First-principles data

| crystal | space group | system | lab value | theory | remark | result |
|---|---|---|---|---|---|---|
| cubic SrTiO3 | - | La substitutional on Sr (La_Sr), 25% La doping | undoped SrTiO3 (cubic perovskite, Pm-3m): band gap 3.1 eV | r²SCAN | doubtful: the moment doesn't fit the electron count, so bands are partly filled on this k-mesh | theoretical maximum bandgap in the neighbourhood of the Fermi energy 2.603 eV; theoretical HOMO-LUMO gap 0.000 eV |
| Al2Ir | P4/mmm | - | - | r²SCAN | - | DOS near EF (about ±0.4 eV) 0.276 states/eV per atom |
| BiSb3S2Te4 | Cm | - | - | PBE+D3(BJ) | - | theoretical HOMO-LUMO gap 0.100 eV; theoretical maximum bandgap in the neighbourhood of the Fermi energy 0.222 eV |
| Cu2GaAlO4 | P-3m1 | (11-20) surface plane, 5.9 Å thick layer | - | r²SCAN+D3(BJ)-ATM | - | surface formation energy 1.40 J m-2 |
| AgCuAl3 | P3m1 | Pb substitutional on Ag (Pb_Ag) (site 3 of 3), 1/9 substitution | - | PBEsol | - | DOS near EF (about ±0.4 eV) 0.276 states/eV per atom |
| Sn2Ge3Si7 | Cm | - | - | PBE | - | unit-cell edge length a 13.43 Å; b-axis lattice constant 4.049 Å; c-axis length 11.49 Å; theoretical density 3.831 g cm⁻³; average nearest-neighbor distance ⟨dNN⟩ 2.430 Å; interaxial angle β in the conventional cell 115.2 degrees |
| wurtzite GaP | P63mc | - | GaP (F-43m): volume 20.24 Å³/atom (diffraction) | GFN1-xTB (tight binding) | - | V/N 22.5 Å³ per atom |
| Ti2HfCN2 | Imm2 | (010) surface, 6.5 Å film | - | r²SCAN | - | surface formation energy 1.63 J m-2 |
| Pt2Te3 | C2/m | - | - | PBE+D3(BJ) | - | unit-cell edge length a 6.960 Å; b-axis lattice constant 4.018 Å; c-axis length 16.81 Å |
| InGa3AlP2As3 | Cm | - | - | PBEsol | - | theoretical energy gap 0.88 eV |
| BN | P-6m2 | isolated sheet, 1-layer-thick film | - | PBE | - | conduction-band effective mass 0.82 m_0 |
| Mo3NbS4Se4 | P3m1 | I substitutional on Se (I_Se) (site 1 of 4), 1/12 substitution | - | PBE+D3(BJ) | - | energy of substitution 0.83 eV |
| TiW2 | C2/m | (100) surface plane, 15.7 Å thick layer | - | EAM (force field) | - | surface formation energy 2.24 J m-2 |
| zinc-blende AlSb | - | (110) surface plane, 10.9 Å thick layer | ionisation energy 5.15 eV (single crystal, (110) face, photoelectric threshold) | PBE | - | E_vac − E_VBM 4.69 eV |
| InGa4AlSb6 | Pm | - | - | MS2 | doubtful: it includes the strain energy of another functional's geometry | E_mix (ref. In5AlSb6 and Ga5AlSb6, both Pm) 10.76 meV per atom |
| AlGaH6 | Imma | Hg substitutional on Al (Hg_Al), 1/4 substitution | - | PBE | - | energy of substitution 2.92 eV |
| 1T-CrTe2 | P-3m1 | sheet, 1 layer | - | r²SCAN+rVV10 | - | vacuum work function 5.57 eV |
| monoclinic InSe | - | isolated sheet, 1-layer-thick film | bulk InSe (rhombohedral, R3m): smallest direct gap 1.35 eV | HSE06 | - | theoretical minimum direct band gap 2.798 eV |
| SiGe | R-3m | (0001) surface, 6.5 Å film, hydrogen-capped | - | r²SCAN | - | theoretical minimum direct band gap 1.636 eV |
| ScCu2GaO4 | P-3m1 | (11-20) surface plane, 7.7 Å thick layer | - | PBEsol | - | E_vac − E_VBM 4.37 eV |
| SnGe2SeTe2 | Cm | Bi substituting for Te (site 1 of 2), 1 in 8 | - | PBE | doubtful: it includes the strain energy of another functional's geometry | energy of substitution 1.02 eV |
| low quartz (SiO2) | - | - | band gap 8.9 eV (α-quartz) | LDA | - | theoretical energy gap 5.60 eV |
| tetragonal BaNi2As2 | I4/mmm | (101) surface plane, 11.6 Å thick layer | - | r²SCAN | - | vacuum work function 4.21 eV |
| Al4SbAs3 | P-43m | - | - | LDA | - | theoretical energy gap 0.62 eV |
| Mo3S5Se | Cm | isolated sheet, 1-layer-thick film | - | PET-OMAD-S+D3(BJ) (machine-learned potential) | - | ΔHf -0.87 eV/atom |
| Hf4Nb2C3N3 | Pm | - | - | PET-OMat-S (machine-learned potential) | - | bulk modulus K 251 GPa |
| α-NaS | P-62m | - | formation enthalpy -397 kJ/mol for Na2S2, or -1.029 eV/atom (298 K) | PET-OMat-S (machine-learned potential) | - | ΔHf -0.84 eV/atom |
| VSiC2 | R3m | (11-20) surface plane, 4.6 Å thick layer | - | PBEsol | - | surface formation energy 2.29 J m-2 |
| 6R-CaSi2 | R-3m | Al substituting for Si (site 1 of 2), 1 in 16 | - | RPBE | doubtful: it includes the strain energy of another functional's geometry | energy of substitution 0.20 eV |
| Sr2H3I | P-3m1 | (11-20) surface plane, 8.5 Å thick layer | - | PBE | - | electron affinity 1.31 eV |
| brucite MgH2O2 | P-3m1 | isolated sheet, layer count 2 | - | HSE06@PBE | - | theoretical energy gap 5.05 eV |
| LiFeP | P4/nmm | neutral interstitial O atom (O_i), 24 atoms/cell | - | PBE+U | doubtful: the average over energy may be far from the value at the Fermi level itself, and can even change the other way | DOS near EF (about ±0.4 eV) 0.316 states/eV per atom |